Calculated properties

Sc2HfTiIr4 (space group P4/mmm) by r²SCAN => net moment 0.00 μB per atom
Ag2BeO4 (space group P4/nmm) by r²SCAN+rVV10 => bulk modulus 123 GPa
La7HgNi8O32 (space group P1) by a learned potential, on a structure that the potential relaxed and DFT didn't => volume by a learned potential, on a structure that it relaxed and DFT didn't 12.55 Å³ per atom, formation energy by a learned potential, on a structure that it relaxed and DFT didn't -1.691 eV per atom, energy above rivals by a learned potential, on a structure that it relaxed and DFT didn't 224 meV per atom
CaLa₄O₆ (space group C2/m) by r²SCAN => shear modulus 46 GPa, Young's modulus 120 GPa
La₄Gd₁₂Al₁₆O₄₇ (space group Pm) by r²SCAN (remark: the magnetic order is undecided) => net moment 0.35 μB per atom
Na₂Ca₃(O₂)₄ (space group C2/c) by HSE => energy of formation -1.68 eV per atom
NaOH·H2O (space group Pbca) by r²SCAN+rVV10 => exfoliation energy 22.3 meV/Å²
AlTiN₂ (space group R-3m) by r²SCAN => bulk modulus 281 GPa
La11AgNb4O28 (space group P1) by r²SCAN => net moment 0.00 μB per atom
NiPd₄Pt₈Al(113) surface (space group Amm2) by r²SCAN => surface energy 1.86 J/m²
Pb₄Ru₄O₁₃(110) surface (space group F-43m) by r²SCAN+rVV10 => work function 4.67 eV
CaNi₆InN₂ (space group Fm-3m) by r²SCAN => net moment 0.00 μB per atom
Nd15Al16O48 (space group R32) by r²SCAN => shear modulus 110 GPa, Young's modulus 279 GPa
ThTc₂B₂ (space group Fddd) by r²SCAN => energy of formation -0.41 eV per atom
Co7AlO12 (space group R-3) by r²SCAN => net moment 0.00 μB per atom
Cs₈PdI₆(110) surface (space group I4/mmm) by r²SCAN+rVV10 => surface energy 0.31 J/m²
Zr4Al2C5 (space group P-3m1) by r²SCAN => energy of formation -0.75 eV per atom
CaTa₂O₆ (space group Pmc2₁) by r²SCAN => density 7.12 g/cm³, energy above competing phases 28 meV/atom, cohesive energy 7.16 eV/atom
Y10O9(O2)6 (space group P1) by r²SCAN+rVV10 => net moment 0.00 μB per atom
π-SnSe (space group P213) by HSE => computed least direct gap 1.63 eV [measured: SnSe (orthorhombic (GeS-type, Pnma)): smallest direct gap 1.07 eV (single crystal, 20 K, photoreflectance)]
Sr2Ni9B6 (space group R-3c) by r²SCAN => energy of formation -0.35 eV per atom
PbLu₂UO₈ (space group I-4m2) by HSE => computed least direct gap 1.55 eV, density 10.62 g/cm³, energy above competing phases 108 meV/atom
ThMn12-type YFe₁₂ by r²SCAN => energy of formation 0.03 eV per atom
β-SrCN2 (space group R-3m), (01-12) surface by r²SCAN => surface energy 0.42 J/m²